formula & space group & case & theory & remark & result & experiment \\
\hline
orthorhombic tin monosulfide & No. 62 & (010)-oriented surface, t$_{film}$ = 8.0 Å & LDA & - & E$_{vac}$ − E$_{CBM}$ 4.30 eV & SnS (Pnma): electron affinity = 3.65 eV (single crystal, 300 K, XPS and IPES) \\
cubic ruthenium & No. 225 & (111)-oriented surface, t$_{film}$ = 10.9 Å & SevenNet-0 (machine-learned potential) & - & γ$_{surf}$ 2.96 J/m2 & - \\
orthorhombic VMgLiO$_{4}$ & No. 63 & cadmium dopant on a lithium site (Cd$_\text{Li}$), 1 out of 4 & GGA-PBEsol & - & substitutional energy 3.82 eV & - \\
alpha-CsSnI3 & Pm-3m & - & rSCAN & - & ΔE$_{f}$ -1.15 eV/atom & - \\
cubic Y$_{4}$Ge$_{3}$ & No. 220 & arsenic dopant on a germanium site (As$_\text{Ge}$), doped with 8.33% arsenic & r²SCAN & - & lattice parameter along the a axis 8.832 Å; mean dopant–neighbour distance over the 8 closest atoms 3.077 Å; volume change per atom -0.422 % & - \\
monoclinic GeSi$_{2}$O$_{6}$ & No. 5 & - & GGA-PBE & - & lattice parameter along the a axis 8.802 Å; b-axis length 5.000 Å; unit cell dimension c 5.586 Å; angle β between the conventional lattice vectors a and c 90.67 deg & - \\
tetragonal SiGeC$_{2}$ & No. 123 & - & PW91 & - & mean density of states in a window of roughly ±0.2 eV centred on E$_{F}$ 0.349 states/eV per atom; Fermi velocity averaged over the Fermi surface 5.336 10⁵ m/s & - \\
CdZnSe2 & R3m & (11-20) surface, 6.3 Å film & revPBE+D3(BJ) & - & calculated bandgap 1.80 eV & bulk CdZnSe2 (alloy, F-43m): band gap = 2.1 eV (experimental value quoted from Adachi's 2009 compilation) \\
NaSi2N3 & Cmc21 & (110) surface, 14.3 Å film & GGA-PBEsol & - & γ$_{surf}$ 1.51 J/m2 & - \\
orthorhombic tridymite (SiO2) & C2221 & - & HSE06@PBE & - & calculated bandgap 7.26 eV & SiO2 (hexagonal, P3121): band gap = 8.9 eV (direct) \\
Lu2O3 & - & (0001) film, about 12 Å thick, with Se for the outermost O & LDA & - & E$_{vac}$ − E$_{CBM}$ 5.12 eV & - \\
heazlewoodite (nickel subsulfide) & - & (10$\bar{1}$1)-oriented surface, t$_{film}$ = 12.2 Å & GGA-PBEsol & doubtful: it includes the strain energy of another functional's geometry & γ$_{surf}$ 0.90 J/m2 & - \\
hexagonal In$_{2}$SbCl & No. 187 & - & r²SCAN & - & calculated direct band gap 0.527 eV & - \\
rhombohedral Si$_{7}$CGe$_{6}$ & No. 160 & - & WC & - & mean density of states in a window of roughly ±0.4 eV centred on E$_{F}$ 0.080 states/eV per atom & - \\
trigonal Si$_{3}$GeSn$_{2}$ & No. 156 & neutral vacant germanium site (Va$_\text{Ge}$), 24-atom simulation cell, with respect to the elemental phases & GGA-PBEsol & - & formation energy E$_{f}$ 2.06 eV & - \\
Zn2SnSiO6 & R3 & In substituting for Zn (3-fold site), 1 in 8 & r²SCAN & - & substitutional energy 1.84 eV & - \\
monoclinic ZrHfS$_{4}$ & No. 12 & 2D sheet, 2 layers thick & PBE0@PBE & - & calculated direct band gap 2.665 eV & - \\
tetragonal AgYTe$_{2}$ & No. 113 & (100)-oriented surface, t$_{film}$ = 17.3 Å & r2SCAN+rVV10 & doubtful: it includes the strain energy of another functional's geometry & γ$_{surf}$ 0.62 J/m2 & - \\
tetragonal ZrHfSi$_{2}$O$_{8}$ & No. 82 & neutral vacant silicon site (Va$_\text{Si}$) (site 1 of 2), 24-atom simulation cell, with respect to the elemental phases & PET-OMat-S+D3(BJ) (machine-learned potential) & - & formation energy E$_{f}$ 13.89 eV & - \\
fluorite-type nickel disilicide & - & - & GGA-PBEsol & - & mean atomic volume 13.0 Å³/atom & volume = 13.17 Å³/atom (diffraction) \\
Al3Ga3AsP5 & Cm & - & PET-MAD-S 1.6 (machine-learned potential) & - & compression modulus 77 GPa & - \\
orthorhombic W$_{2}$Ta$_{2}$CN$_{3}$ & No. 42 & - & PET-MAD-S 1.6 (machine-learned potential) & - & compression modulus 283 GPa & - \\
Ga3P2As & I-4m2 & (100) surface, 5.8 Å film & PW91 & - & VBM depth below vacuum 5.13 eV & - \\
tetragonal Mo$_{2}$PbCaO$_{8}$ & No. 82 & - & r²SCAN & - & lattice parameter along the a axis 5.347 Å; unit cell dimension c 11.74 Å & - \\